When BaB2GeO6 (space group No. 148) is calculated with r2SCAN, the mean atomic volume is 11.7 Å³ per atom. We ran PBEsol on Ir3Fe3Pd (space group No. 63) (at 6 gigapascals) and found that its mean atomic volume is 12.7 Å³ per atom. We ran PBEsol on orthorhombic Bi2Se3 (uniaxial strain ε = -0.75% along [010]) and found that its mean atomic volume is 27.4 Å³ per atom. Experimentally, unstrained Bi2Se3 (Pnma) has a volume of 28.11 Å³/atom (diffraction). We ran r2SCAN+D3(BJ)-ATM on V3S (space group No. 121) and found that its mean atomic volume is 12.3 Å³ per atom. When it is measured, the volume is 12.86 Å³/atom (diffraction). We ran rVV10 on C4H10N2O4 (space group P212121) (-1% biaxial strain in the (001) plane) and found that its mean atomic volume is 7.8 Å³ per atom. Experiment gives unstrained C4H10N2O4 (P212121) a volume of 8.11 Å³/atom (diffraction). We ran PET-OMat-S (machine-learned potential) on ScIrCoGe (space group No. 216) (at 15 gigapascals) and found that its mean atomic volume is 13.6 Å³ per atom. We ran r2SCAN on BaSiAs2O8 (space group No. 12) and found that its mean atomic volume is 13.4 Å³ per atom. When ordered SnPbSe0.5Te1.5 (space group No. 65) is calculated with PBEsol, the mean atomic volume is 31.1 Å³ per atom.